Computed values

Hf2RuNi (space group Immm) / PET-OMat-S (machine-learned potential) / V/N: 16.6 Å^3/atom
Mo4S3Se4Te (space group Cm), -0.8% uniaxial strain along [010] / r2SCAN+D3(BJ) / V/N: 20.0 Å^3/atom
WMoS3Se (space group P3m1, #156), (0001)-plane biaxial strain: -0.75% / PBE+D3(BJ) / V/N: 17.7 Å^3/atom
TiSi3O8 (space group C2/m), +0.75% biaxial strain in the (010) plane / SevenNet-0+D3(BJ) (machine-learned potential) / V/N: 8.6 Å^3/atom
C15 ScAl2 (space group Fd-3m, #227), at 5 GPa / PET-OMAD-S (machine-learned potential) / V/N: 16.8 Å^3/atom
GeSi5 (space group P3m1, #156), at 2 GPa / GFN1-xTB (tight binding) / V/N: 21.8 Å^3/atom
YSc2N3 (space group P-3m1, #164), uniaxial strain ∥ [0001]: +2% / PW91 / V/N: 12.7 Å^3/atom
K2Hg3Si2S8 (space group C2, #5) / PBEsol / V/N: 25.0 Å^3/atom
FeAlO3 (space group R32, #155), at 2 GPa / PET-OMat-S (machine-learned potential) / V/N: 9.5 Å^3/atom [experiment: FeAlO3 (Pna21) at ambient pressure: volume 9.85 Å³/atom (298 K, diffraction)]
YReRu2Si2 (space group Cmmm, #65), uniaxial strain ∥ [100]: +2% / PBE / V/N: 16.6 Å^3/atom
TiMo3N4 (space group P2/m, #10) / PET-MAD-S 1.6 (machine-learned potential) / V/N: 10.0 Å^3/atom
Fe3CdSn (space group R3m), +1.5% biaxial strain in the (0001) plane / PBE / V/N: 16.5 Å^3/atom